Mg₂SSe (#166), (112̄0) surface plane, 3.8 Å film by PBE => computed minimum direct band gap 1.936 eV
FePtNi₂ (#74), (110) surface plane, 8.5 Å film by MACE-MPA-0 (machine-learned potential) => γ_surf 1.82 J/m²
MoSSe (Pm), sheet, 2 layers by LDA (remark: doubtful) => VBM depth below vacuum 5.45 eV
Ga2Al3P2As3 (Imm2), (100) surface, 8.0 Å film by HSE06+D3(BJ) => computed minimum direct band gap 1.905 eV
CSi₂ (#44), (100) surface plane, 8.0 Å film by RPBE => electron affinity χ 4.89 eV
Cu2O (Pn-3m), (111) surface, 7.3 Å film by r2SCAN => VBM depth below vacuum 4.85 eV; vs experiment: ionisation energy = 5.78 eV ((111) face, 90 K, 6 eV laser photoemission)
wurtzite ZnSe (#186), (101̄0) surface plane, 3.4 Å film by HSEsol => computed minimum direct band gap 3.340 eV; vs experiment: bulk ZnSe (wurtzite, P63mc): band gap = 2.8 eV
GeSiO₄ (#20), nitrogen-on-oxygen substitution (NO) (site 1 of 2), 6.25% N by mBJ => total spin moment ms of the cell 1 Bohr magnetons, maximum local spin moment 0.613 Bohr magnetons
Al₂TeSe, sheet by PBE => computed bandgap energy 1.69 eV
alpha-Ge₃N₄, sulfur-on-nitrogen substitution (SN) (site 1 of 4), 1 in 16 by PBEsol (remark: doubtful) => substitutional energy 2.86 eV
rock-salt ScN, (001) surface plane, 13.4 Å film by PBEsol => γ_surf 1.34 J/m²
Ga₃PAsSb (#156), (112̄0) surface plane, 4.1 Å film by PBE (remark: doubtful: it includes the strain energy of another functional's geometry) => γ_surf 0.39 J/m²
Si₅CGe₄ (#44), (100) surface plane, 5.6 Å film by PBEsol => γ_surf 1.07 J/m²
C54 TiSi2 (Fddd), (001) surface, 6.4 Å film by PBE => γ_surf 1.95 J/m²
Nb₃CN₂ (#71), (010) surface plane, 6.6 Å film by PBE => γ_surf 1.39 J/m²
NiAs-type TiS, (101̄0) surface plane, 11.1 Å film by PBEsol => work function φ 4.02 eV
spinel MnCr₂O₄, neutral manganese vacancy (VMn), 28-atom cell by PBE => total spin moment ms of the cell 7.001 Bohr magnetons, maximum local spin moment 4.260 Bohr magnetons
In₃Ga₂P₅ (#119) by PET-OMAD-S (machine-learned potential) => incompressibility 70 GPa
BiSb₃Te₆ (#8), neutral tellurium vacancy (VTe) (site 1 of 6), 30-atom cell, from the pure elements by PET-OMAD-S+D3(BJ) (machine-learned potential) => E_f 1.47 eV
ZrTiPt₂Sn₂ (#160), neutral platinum-on-zirconium antisite (PtZr), 24-atom cell, from the pure elements by PBE => E_f 3.84 eV
Sc₅InN₆ (#65), germanium-on-nitrogen substitution (GeN) (site 3 of 4), 1 in 12 by PBE => lattice parameter a 4.668 angstrom, lattice parameter b 14.03 angstrom, c-axis lattice parameter 4.616 angstrom, ⟨d⟩ from the doped site to its 6 NNs 2.503 angstrom, ΔV_atom/V_atom 6.777 %
LiFeP (#129), neutral lithium vacancy (VLi), 24-atom cell by PBEsol => mean radial displacement of the defect's first coordination shell (positive outward) -0.006 angstrom, maximum host-atom displacement Δr_max 0.050 angstrom
CdHgS2 (Pmn21), (100) surface, 8.5 Å film by PET-MAD-S 1.6+D3(BJ) (machine-learned potential) => γ_surf 0.43 J/m²
dhcp Co (#194), (101̄0) surface plane, 4.3 Å film by PBE => computed bandgap energy 0.00 eV; vs experiment: bulk Co (phase not stated): band gap = 0 eV (a metal, no gap)